Cs2Pb2I2Cl3Br (Amm2), +5.4% shear strain between [100] and [001]; r²SCAN+rVV10; calculated Eg (direct) 2.095 eV
tetragonal HfNb3CN3 (I4mm); hybrid DFT (HSE06); cell volume per atom 10.9 Å³ per atom
tetragonal Cd3BeS4 (I-42m); DFT (r2SCAN); lowest zone-centre optic mode frequency (negative when imaginary) 62.93 1/cm; average lattice thermal conductivity at 300 K 6.807 W/(m·K); lattice thermal conductivity κ⊥ (normal to c) at 300 K 7.098 W/(m·K); average κL at 300 K (isotopically pure) 7.058 W/(m·K)
monoclinic NiSr2BaO4 (C2/c), at a pressure of 5 GPa; DFT (r2SCAN); cell volume per atom 15.6 Å³ per atom
monoclinic AgLiO2 (C2/m); MACE-MPA-0 (machine-learned potential); cell volume per atom 11.3 Å³ per atom
BaSrCdAs2 (Cmc21); DFT (PBEsol); cell volume per atom 29.4 Å³ per atom
tetragonal Li4Cs2Br5Cl (I-42m), applied [100]–[001] shear of +1.2%; DFT (PBEsol); calculated bandgap energy 4.62 eV
rhombohedral AlCl3 (R-3), at a pressure of 3 GPa; MACE-MPA-0+D3(BJ) (machine-learned potential); cell volume per atom 20.3 Å³ per atom [experiment: AlCl3 (C2/m) at ambient pressure: volume = 22.09 Å³/atom (diffraction)]
orthorhombic ordered Sn0.5Ge0.5 (Pmna); MS-B86bl; calculated bandgap energy 0.00 eV
monoclinic InCdCo4Ge4 (C2/m); HISS (remark: doubtful: the cell and its end members may not have kept one structure); excess enthalpy over a mechanical mixture of P-3m1 Co2CdGe2 and P-3m1 Co2InGe2 2.353 meV/atom
tetragonal TaLi3O4 (I-42m); hybrid DFT (HSE06); cell volume per atom 11.4 Å³ per atom [experiment: TaLi3O4 (C2/c): volume = 9.43 Å³/atom (293 K, diffraction)]
antiperovskite SnY3C; hybrid DFT (HSE06); calculated bandgap energy 0.00 eV
hexagonal AuLuGe (P6_3mc), [1-100] axis strained uniaxially by -2%; DFT (PBEsol) (remark: doubtful); ρ(300 K) 71.5 μΩ·cm [experiment: unstrained AuLuGe (P63mc): resistivity = 90 μΩ cm (polycrystal, 300 K)]
cubic In6Cd4O12Te (I-43m); DFT (r2SCAN); average electron effective mass 0.19 m_e
monoclinic Hf3Se4Te2 (C2/m), (100) biaxial strain, ε = -3%; r²SCAN+D3(BJ); cell volume per atom 26.7 Å³ per atom
Sc3Pd2Ni (P4/mmm), -3% uniaxial strain along [110]; DFT (PBEsol) (remark: doubtful); total energy per atom referenced to zero strain 5.381 meV/atom
PbBrI (R-3m), -2% biaxial strain in the (0001) plane; DFT-LDA; cell volume per atom 35.0 Å³ per atom
TiNbZn (Imm2); DFT (r2SCAN); cell volume per atom 16.4 Å³ per atom
SrAuH3 (R3m); DFT-LDA (remark: doubtful: it relaxed to a cell whose proportions differ from the given one's by over 8%); Voigt–Reuss–Hill shear modulus 18.64 GPa; VRH-averaged elastic modulus E 48.68 GPa; elastic stiffness constant C11 95.01 GPa; elastic stiffness constant C12 35.10 GPa; elastic stiffness constant C13 20.35 GPa
orthorhombic AlGa2InAs4 (Amm2); r²SCAN-L; calculated bandgap energy 0.59 eV
BeHg2ZnTe4 (R3m); hybrid DFT (HSE06); average electron effective mass 0.08 m_e
hexagonal AgHfGe (P-6m2); DFT (r2SCAN) (remark: doubtful); average electron speed at the Fermi level 3.092 10⁵ m/s
rhombohedral In4Ag2Ni (R-3m); MS1; average DOS within approximately ±0.2 eV of the Fermi level 0.419 states/eV per atom
rhombohedral Cd4HgSTe4 (R3m), +1.6% biaxial strain parallel to (0001), zero out-of-plane strain; r²SCANh; calculated bandgap energy 0.76 eV
monoclinic Mg3RbKGeP4 (P2), ε = +2.4% along [001], all other strain components zero; hybrid DFT (HSE06); calculated Eg (direct) 1.998 eV; total energy per atom referenced to zero strain 1.507 meV/atom; uniaxial stress (+ tensile, − compressive) 0.762 GPa
trigonal Nb6CN2 (P-31m); DFT (PBEsol); cell volume per atom 13.4 Å³ per atom
orthorhombic Ni3Pd2CrP3 (Amm2); PBEsol+DMFT; max. long-lived d moment (PM state) 2.038 Bohr magnetons; maximum equal-time d-shell moment 2.685 Bohr magnetons
tetragonal Be2TeO (P-4m2); DFT (r2SCAN); calculated bandgap energy 0.00 eV
Mg2ZnBe3As3H3 (R3); DFT (r2SCAN) (remark: doubtful: the cell and its end members may not have kept one structure); excess enthalpy over a mechanical mixture of P3m1 MgBeAsH and P3m1 ZnBeAsH -0.294 meV/atom
rhombohedral PtSnHfSe6 (R3), (0001) biaxial strain, ε = -2.4%; rVV10 (remark: without LO-TO splitting); highest optical phonon frequency at Γ 218 1/cm
cubic SrBa2SO6 (Fm-3m); DFT-LDA; average electron effective mass 0.52 m_e
trigonal Sn2AuCo (P-3m1); DFT (PBEsol); K0 120 GPa